Compound	Symmetry	System	Theory	Result	measured
AlCu	R-3m	-	PBE	unit-cell parameter a 2.786 Å; unit-cell edge length c 12.34 Å	-
InGaPSb	R3m	-	PBE	unit-cell parameter a 4.286 Å; unit-cell edge length c 21.43 Å; crystallographic density Dx 4.928 g/cc; mean distance to the closest neighbouring atom 2.594 Å; minimum atomic pair distance r_min 2.558 Å	-
1T-cobalt ditelluride	-	-	rev-vdW-DF2	unit-cell parameter a 3.761 Å; unit-cell edge length c 5.483 Å; crystallographic density Dx 7.768 g/cc; mean distance to the closest neighbouring atom 2.546 Å; mean layer spacing 5.483 Å	a = 3.784, c = 5.403 Å (CdI2 type, quenched); CoTe2 (marcasite, Pnnm): density = 8 g/cm³ (from X-ray cell)
PdIn	R-3m	-	PBEsol	unit-cell parameter a 3.109 Å; unit-cell edge length c 12.73 Å	-
LaSbTe	P4/nmm	-	PBEsol	unit-cell parameter a 4.356 Å; unit-cell edge length c 9.478 Å; crystallographic density Dx 7.169 g/cc; mean distance to the closest neighbouring atom 3.166 Å; minimum atomic pair distance r_min 3.080 Å	a = 4.44 Å
β-BaZn2As2	I4/mmm	-	PBEsol	unit-cell parameter a 4.082 Å; unit-cell edge length c 13.32 Å; crystallographic density Dx 6.253 g/cc; mean distance to the closest neighbouring atom 2.723 Å; minimum atomic pair distance r_min 2.554 Å	a = 4.12, c = 13.578 Å (powder, XRD)
RuRhCo2	P4/mmm	-	PBE	unit-cell parameter a 2.628 Å; unit-cell edge length c 7.182 Å; crystallographic density Dx 10.77 g/cc; mean distance to the closest neighbouring atom 2.576 Å; minimum atomic pair distance r_min 2.567 Å	-
ordered Hf0.5Zr0.5O2	P21/m	-	PBEsol	unit-cell parameter a 5.161 Å; b lattice parameter 3.575 Å; unit-cell edge length c 7.149 Å; crystallographic density Dx 8.403 g/cc; mean distance to the closest neighbouring atom 2.069 Å; conventional unit-cell parameter β 90.00 degrees	-
Cs2LiIrC6N6	Fm-3m	K at the Cs position (K_Cs), 1 in 4	PBEsol	unit-cell parameter a 10.67 Å; average bond length at the dopant site (24 nearest neighbors) 3.814 Å; ΔV_atom/V_atom -0.303 %	-
SnSi2O6	C2	Bi at the Sn position (Bi_Sn), 1 in 4	PBEsol	unit-cell parameter a 9.291 Å; b lattice parameter 4.863 Å; unit-cell edge length c 5.714 Å; average bond length at the dopant site (4 nearest neighbors) 2.108 Å; ΔV_atom/V_atom 1.305 %	-
gallium phosphide	R-3m	under +0.75% of biaxial strain in the (0001) plane	PBEsol	unit-cell parameter a 3.856 Å; unit-cell edge length c 19.03 Å	-
AuCu3-type YSn3	Pm-3m	-	PBEsol	unit-cell parameter a 4.645 Å; crystallographic density Dx 7.373 g/cc; mean distance to the closest neighbouring atom 3.285 Å; minimum atomic pair distance r_min 3.285 Å	a = 4.667 Å (experimental value quoted from Kawashima et al.)
ordered W0.5Mo0.5Te2	Pmn21	-	r2SCAN+D3(BJ)	unit-cell parameter a 3.495 Å; b lattice parameter 6.293 Å; unit-cell edge length c 14.16 Å; crystallographic density Dx 8.427 g/cc; mean distance to the closest neighbouring atom 2.738 Å; mean layer spacing 7.079 Å	-
K4BePAs	R3m	-	PBE	unit-cell parameter a 5.646 Å; unit-cell edge length c 25.63 Å; crystallographic density Dx 1.910 g/cc; mean distance to the closest neighbouring atom 2.782 Å; minimum atomic pair distance r_min 1.993 Å	-
γ-TiCu	P4/nmm	-	PBE	unit-cell parameter a 3.127 Å; unit-cell edge length c 5.925 Å	a = 3.12, c = 5.9 Å (γ, B11)
vanadium aluminum carbide MAX phase	-	P at the C position (P_C), 1 in 8	r2SCAN	unit-cell parameter a 2.928 Å; unit-cell edge length c 13.14 Å; average bond length at the dopant site (6 nearest neighbors) 2.172 Å; ΔV_atom/V_atom 3.181 %	-